First-principles data

formula, symmetry, system, method, remark, top zone-centre optical mode [1/cm], observed
Cu1 Ta1, P4/nmm, -, PET-OMat-S (machine-learned potential), without LO-TO splitting, 199, -
Ga2Al2As3Bi, R3m, -, PET-OMAD-S (machine-learned potential), without LO-TO splitting, 346, -
F1 H3 K4, I4/mmm, under 1.5 GPa pressure, GGA-PBEsol, without LO-TO splitting, 686, -
Nb1 Zr2, P6/mmm, -, GGA-PBEsol, without LO-TO splitting, 174, -
Ge1 O6 Sn1 Ti1, P312, using the SnGeSiO6 cell parameters, MACE-MPA-0+D3(BJ) (machine-learned potential), without LO-TO splitting, 810, -
Ge1 Si2 Sn3, Imm2, ε_biax = -1% in the (001) plane, GFN1-xTB (tight binding), without LO-TO splitting, 398, -
In3Ga2As2Bi3, R3m, on the lattice of In3Ga2As2Sb3, GGA-PBEsol, without LO-TO splitting, 247, -
wolframite-type ScNbO4, -, ε_biax = +2% in the (001) plane, r²SCAN, without LO-TO splitting, 800, -
Al1 Mg1 Zr2, P4/mmm, -, GGA-PBEsol, without LO-TO splitting, 316, -
LaTaO4, Cmc21, -, r²SCAN, without LO-TO splitting, 828, "LaTaO4 (P21/c): highest zone-centre phonon = 832 cm⁻¹ (polycrystal, 97.5% dense, infrared reflectivity fit)"
C54-TiSi2, -, "ε = +2.4% along [100], all other strain components zero", HSE, without LO-TO splitting, 437, -
C4 Ge1 Pb5, I-4m2, "(001)-plane biaxial strain: +1%, cell clamped out of plane", r²SCAN, without LO-TO splitting, 496, -
Al2TaC3, P-3m1, "+2% biaxial strain in the (10-10) plane, other dimensions held", r²SCAN, without LO-TO splitting, 661, -
Cu2 Hg1 Pb1 S4, I-42m, "(001)-plane biaxial strain: +2%, cell clamped out of plane", PET-OMat-S (machine-learned potential), without LO-TO splitting, 261, -
Rb2SeBr4, I4/mmm, +1% biaxial strain in the (110) plane, SG4, without LO-TO splitting, 183, -
Se1 Ti1, P63/mmc, -1% strain applied along the [0001] axis, GGA-PBEsol, without LO-TO splitting, 279, -
Ag1 Cu3 In1, Cm, under 5 GPa pressure, r²SCAN, without LO-TO splitting, 213, -
O1 Se2, C2, -, rVV10, doubtful: it relaxed to a cell whose proportions differ from the given one's by over 8%; without LO-TO splitting, 420, -
BaZnIn3, I-4m2, -, HISS, without LO-TO splitting, 158, -
As1 Bi3 Ga4, P-43m, -, SevenNet-0 (machine-learned potential), without LO-TO splitting, 179, -
Cu2 La1 Ni3, P6/mmm, ε_biax = +2.4% in the (0001) plane, GGA-PBEsol, without LO-TO splitting, 300, -
Ge7 Si3 Sn2, P3m1, +4.5% shear deformation between [1-100] and [11-20], PET-OMat-S (machine-learned potential), without LO-TO splitting, 428, -
PtRh2Zn, Cmmm, -, HSE12, without LO-TO splitting, 236, -
In1 O4 Ta1, F-43m, -, vdW-DF2, without LO-TO splitting, 951, "In1 O4 Ta1 (P2/c): highest zone-centre phonon = 829 cm⁻¹ (powder, Raman scattering)"
2H-SiC, P63mc, +4.5% shear deformation between [11-20] and [1-100], GGA-PBEsol, without LO-TO splitting, 827, "unstrained SiC (3-layer polytype, F-43m): highest zone-centre phonon = 795 cm⁻¹ (Raman)"
scheelite-type ScVO4, I41/a, ε_biax = -1% in the (110) plane, GGA-PBEsol, without LO-TO splitting, 832, "unstrained ScVO4 (I41/a): highest zone-centre phonon = 826.1 cm⁻¹ (powder, Raman)"
Ti2NbSi2, P4/mbm, +1.5% uniaxial strain along [110], GGA-PBEsol, without LO-TO splitting, 473, -
ordered Ge0.625Si0.375, R3m, +2.4% strain applied along the [11-20] axis, HSEsol, without LO-TO splitting, 420, -
Ga1 In2 Zr1, I4/mmm, under 0.5 GPa pressure, PET-MAD-S 1.6 (machine-learned potential), without LO-TO splitting, 193, -
Br2 Fr1 K1, R-3m, -, PET-MAD-S 1.6 (machine-learned potential), without LO-TO splitting, 107, -
As1 Mo1 P1, C2/m, -, DFT-LDA, without LO-TO splitting, 435, -
In4NAs3, Pmm2, -, GGA-PBEsol, without LO-TO splitting, 470, -